Simulation summary

crystal	symmetry	case	functional	volume [A^3/atom]	experimental value
SnCuGe	F-43m, No. 216	-	PET-OMAD-S (machine-learned potential)	19	-
cubic zirconia	Fm-3m, No. 225	-	SCAN	11	volume = 11.34 Å³/atom (diffraction)
La2Pd2SiAs	P-6m2, No. 187	at a pressure of 2 GPa	DFT (PBEsol)	21	-
YCuAl	C2/m, No. 12	-	r2SCAN+rVV10	19	-
Hf2S	P63/mmc	-	DFT (PBEsol)	19	-
CuAl3	C2/c, No. 15	-	PET-OMAD-S (machine-learned potential)	15	-
Sn2H3Br	Cmcm, No. 63	-	r2SCAN+rVV10	18	-
La2ZnO2	I4/mmm, No. 139	-	DFT (r2SCAN)	22	-
GeP2 (germanium diphosphide)	Pa-3, No. 205	-	hybrid DFT (HSE06)	17	-
Hf3TiRh4As4	P-43m	-	PET-OMAD-S (machine-learned potential)	18	-
orthorhombic tridymite (silica)	C2221, No. 20	under uniaxial strain of -2% in the [001] direction	Vashishta (force field)	14	unstrained SiO2 (C2221): volume = 15.08 Å³/atom (diffraction)
ordered Hg0.5Zn0.5Se	Cm, No. 8	at a pressure of 1 GPa	DFT (PBEsol)	25	-
FrTlI2	R-3m	-	PET-MAD-S 1.6 (machine-learned potential)	52	-
CdAsP	I212121, No. 24	-	PET-OMAD-S (machine-learned potential)	23	-
YAl2Ge2	P-3m1	-	MACE-MPA-0 (machine-learned potential)	21	volume = 20.52 Å³/atom (diffraction)
Ba2MoCuN	P4/mmm, No. 123	-	MACE-MPA-0 (machine-learned potential)	27	-
BiTeF	P3m1, No. 156	under uniaxial strain of +1.6% in the [11-20] direction	HSE06+D3	26	-
NICl	P-1, No. 2	-	r2SCAN+D4	32	-
CdGaSbS	R3m, No. 160	-	HISS+SOC	27	-
SrZnOTe	P63mc, No. 186	-1.5% (10-10) biaxial strain	DFT (r2SCAN)	23	-
Mo4Sn3PbO16	R3, No. 146	-	hybrid DFT (HSE06)	18	-
Mg2C3 (magnesium sesquicarbide)	C2/m, No. 12	-1.5% (100) biaxial strain	DFT (LDA)	10	-
InAl5AsSb5	P3m1, No. 156	-	DFT (r2SCAN)	29	-
Mg2AgZnHg2	C2/m, No. 12	-	PET-MAD-S 1.6 (machine-learned potential)	20	-